{"compound": "simple cubic elemental bismuth", "method": "DFT-PBE", "atomic volume [Å³ per atom]": 35.0, "measured": "Bi (R-3m): volume 35.38 Å³/atom (diffraction)"}
{"compound": "GaAlAsSb", "space_group": "R3m", "method": "DFT-PBE", "elastic stiffness coefficient c44 [GPa]": 28.82, "isotropic Poisson ratio (VRH)": 0.250, "empirically estimated Vickers hardness [GPa]": 4.733, "isotropic aggregate VP [km/s]": 4.567, "polycrystalline shear wave velocity [km/s]": 2.638, "Debye temperature ΘD from the average sound velocity [K]": 290.5}
{"compound": "YSiGeNbO8", "space_group": "I-4m2, No. 119", "method": "DFT-r2SCAN", "electron effective mass m* [m_e]": 2.61}
{"compound": "BaSb2", "space_group": "P6/mmm, No. 191", "method": "DFT-PBEsol", "bulk modulus K [GPa]": 38}
{"compound": "AlIn3O6", "space_group": "R3, No. 146", "method": "optB86b-vdW", "calculated minimum direct energy gap [eV]": 1.730}
{"compound": "Ta3CN2", "space_group": "Amm2, No. 38", "method": "DFT-PBEsol", "E_f [eV per atom]": -1.02}
{"compound": "marcasite-type ruthenium diarsenide", "system": "[010] axis strained uniaxially by +1.5%", "method": "DFT-PBE", "remark": "without LO-TO splitting", "maximum zone-center phonon frequency (no LO-TO splitting) [cm^-1]": 286}
{"compound": "rock-salt CsCl", "space_group": "Fm-3m", "method": "DFT-PBE", "εs": 6.5, "measured": "CsCl (Pm-3m): static permittivity 7.2 (table mostly at 300 K)"}